## hexagonal-diamond germanium [P6_3/mmc, No. 194], +2.4% uniaxial strain along [11-20]
AM05 results
strain energy: 4.562 meV atom⁻¹
tension-positive uniaxial stress: 2.641 GPa

## Zn4SSe3 [P4/mmm, No. 123]
DFT-PBEsol results
density of states within about 0.2 eV of the Fermi energy: 0.301 states/eV per atom

## Ce2Cl3Br3 [Pm, No. 6], -3.6% uniaxial strain along [010]
DFT-PBE results
net magnetization: 0.2 Bohr magnetons per atom

## CaZrAs2 (calcium zirconium arsenide) [R-3m, No. 166]
TPSS results
density of states within about 0.2 eV of the Fermi energy: 0.163 states/eV per atom
average electron speed at the Fermi level: 5.917 10⁵ m/s

## aluminium antimonide (AlSb) [Pm-3m, No. 221]
DFT (LDA) results
density of states within about 0.2 eV of the Fermi energy: 0.513 states/eV per atom

## InCu3O2 (indium copper oxide) [R-3m, No. 166], -0.8% biaxial strain in the (0001) plane
PET-OMAD-S (machine-learned potential) results
atomic volume: 15 A^3/atom

## CdZnMn4O8 (cadmium zinc manganese oxide) [F222, No. 22], +3% biaxial strain in the (001) plane
LAK results
calculated energy band gap: 1.0 eV

## Mg3ZrSn2O9 (magnesium zirconium tin oxide) [P-3m1, No. 164]
DFT-PBE results
calculated energy band gap: 1.4 eV

## FeCoNi6 intermetallic [R-3m, No. 166]
DFT-PBEsol results
E_f: 0.1 eV/atom

## SnSi5 (tin silicide) [P3m1, No. 156], +0.5% biaxial strain in the (0001) plane
DFT-PBE results
remark: without LO-TO splitting
ω_max(Γ): 476 cm^-1

## CaHgCl3 (calcium mercury chloride) [R3c, No. 161]
PET-MAD-S 1.6 (machine-learned potential) results
lowest q = 0 optical phonon frequency ν_opt (minus sign if imaginary): -101.5 cm^-1

## Hf2Au [I4/mmm], -0.75% uniaxial strain along [100]
DFT-PBEsol results
atomic volume: 20 A^3/atom
measured: unstrained Hf2Au (I4/mmm): volume = 20.19 Å³/atom (diffraction)

## Ge3HfO8 [Immm, No. 71]
GLLB-SC results
reciprocal of the direction-averaged inverse hole effective mass: 1.942 mₑ

## HfTaSe4 (hafnium tantalum selenide) [C2/m, No. 12]
r²SCAN+rVV10 results
density of states within about 0.2 eV of the Fermi energy: 0.329 states/eV per atom

## WSe3 [P6/mmm]
DFT-r2SCAN results
density of states within about 0.4 eV of the Fermi energy: 0.657 states/eV per atom
arithmetic mean of the Voigt and Reuss shear moduli: 32.98 GPa
Hill Young's modulus EH: 84.32 GPa
c11: 129.1 GPa
c12: 34.34 GPa
c13: 21.47 GPa

## MgCu4Sn-type MgGdNi4
PET-OMat-S (machine-learned potential) results
atomic volume: 14 A^3/atom

## CsLi2CuS2 (cesium lithium copper sulfide) [P-6m2, No. 187]
DFT-PBEsol results
volumetric mass density: 3.448 g/cc
average nearest-neighbor distance: 2.850 Å
unit-cell parameter a: 4.890 Å
c lattice constant: 6.383 Å
average distance from the Cs site to its 3 nearest neighbors: 2.823 Å

## Ti5CN4 [C2/m, No. 12]
DFT-PBEsol results
unit-cell parameter a: 9.909 Å
unit cell dimension b: 2.986 Å
c lattice constant: 7.318 Å
volumetric mass density: 5.419 g/cc
average nearest-neighbor distance: 2.097 Å
angle between the a and c axes of the conventional cell: 119.5 deg

## SiSn [R-3m, No. 166]
DFT-PBE results
volumetric mass density: 4.377 g/cc
average nearest-neighbor distance: 2.494 Å
unit-cell parameter a: 4.290 Å
c lattice constant: 20.96 Å
average distance from the Sn site to its 4 nearest neighbors: 2.689 Å

## Li4CaN2 (lithium calcium nitride) [I4_1/amd, No. 141], +2.4% biaxial strain in the (001) plane
PBE+D3(BJ) results
calculated energy band gap: 1.4 eV

## Hg3Se2Te [P3m1, No. 156]
DFT-PBE results
remark: doubtful: it includes the strain energy of another functional's geometry
E_f: -0.2 eV/atom

## TiNbCo4 intermetallic [Pmma, No. 51]
PET-OMat-S (machine-learned potential) results
E_f: -0.2 eV/atom

## rock-salt VN [Fm-3m]
PET-OMat-S (machine-learned potential) results
arithmetic mean of the Voigt and Reuss shear moduli: 148.3 GPa
Hill Young's modulus EH: 378.8 GPa
c11: 572.7 GPa
c12: 137.8 GPa
c44: 114.3 GPa
Poisson's ratio (Voigt–Reuss–Hill average): 0.277
measured: shear modulus = 159 GPa (isotropic average), Young's modulus = 380 GPa (cubic, 298 K); VN (Fm-3m): C11 = 533 GPa (film, line-focus acoustic microscopy), C44 = 133 GPa (film, line-focus acoustic microscopy), Poisson's ratio = 0.256 (film, VRH average of measured elastic constants); VN (cubic, Fm-3m): C12 = 121 GPa (epitaxial single-crystal film on MgO(001), 1.2 um thick, SAW velocity directional variation)

## Y2PF3 [Cmmm, No. 65]
DFT-PBEsol results
E_f: -2.9 eV/atom

## Sn2W2S7Se [P3m1]
PET-MAD-S 1.6 (machine-learned potential) results
remark: doubtful: it includes the strain energy of another functional's geometry
E_f: -0.4 eV/atom

## hcp Co [P63/mmc], -1.5% biaxial strain in the (0001) plane
MEAM (force field) results
strain energy: 6.075 meV atom⁻¹
average in-plane normal stress (+ tensile, − compressive): -6.067 GPa

## InAlN2 (indium aluminum nitride) [Cm, No. 8], +1.6% biaxial strain in the (001) plane
DFT-PBE results
reciprocal of the direction-averaged inverse hole effective mass: 0.509 mₑ

## HgZnS2 (mercury zinc sulfide) [P3m1, No. 156]
DFT-PBE results
c13: 38.50 GPa
c33: 115.0 GPa
c44: 19.25 GPa

## Ba3B6Ge2O16 [P-1, No. 2], +2% biaxial strain in the (001) plane
DFT-PBEsol results
unit-cell parameter a: 5.198 Å
unit cell dimension b: 7.798 Å
c lattice constant: 8.580 Å
volumetric mass density: 4.423 g/cc
average nearest-neighbor distance: 1.607 Å
d_min(O–first shell): 1.347 Å

## Y6ScInN8 (yttrium scandium indium nitride) [C2/m, No. 12]
PET-MAD-S 1.6 (machine-learned potential) results
remark: without LO-TO splitting
ω_max(Γ): 579 cm^-1

## GaGe [F-43m], on the lattice of SnGe
MACE-MPA-0 (machine-learned potential) results
arithmetic mean of the Voigt and Reuss shear moduli: 15.15 GPa
Hill Young's modulus EH: 36.62 GPa
c11: 33.01 GPa
c12: 14.88 GPa
c44: 21.38 GPa

## W3MoS8 (tungsten molybdenum sulfide) [Pmm2, No. 25]
MACE-MPA-0+D3(BJ) (machine-learned potential) results
E_f: -1.0 eV/atom